DFT results

## Bi2 Cl1 S4 Sc1 [C2/m]
DSH results
calculated direct band gap: 2.999 eV

## Sc1 Se3 Si1 [R3̄], +4.5% biaxial strain in the (0001) plane
r²SCANh results
calculated direct band gap: 2.244 eV

## F6 Na2 Zr1 [P3̄1m]
HSE results
calculated direct band gap: 9.401 eV

## B7N3P3As [Imm2]
SOGGA results
calculated direct band gap: 0.168 eV

## triclinic CaGe₂O₅
SCAN results
calculated direct band gap: 3.311 eV

## SnSi2O6 [C222]
SCAN results
calculated direct band gap: 3.900 eV

## Ba1 Ga3 H3 Ra2 Si3 [R3]
HSE results
calculated direct band gap: 1.536 eV

## monoclinic Ba₂BiTaO₆, +1.5% uniaxial strain along [001], other dimensions held
GW (G0W0@HSE06) results
calculated direct band gap: 3.819 eV
50th-percentile optical transition energy: 8.181 eV
measured: Ba2BiTaO6 (R-3): band gap 3.2 eV (film, 40 nm, optical absorption)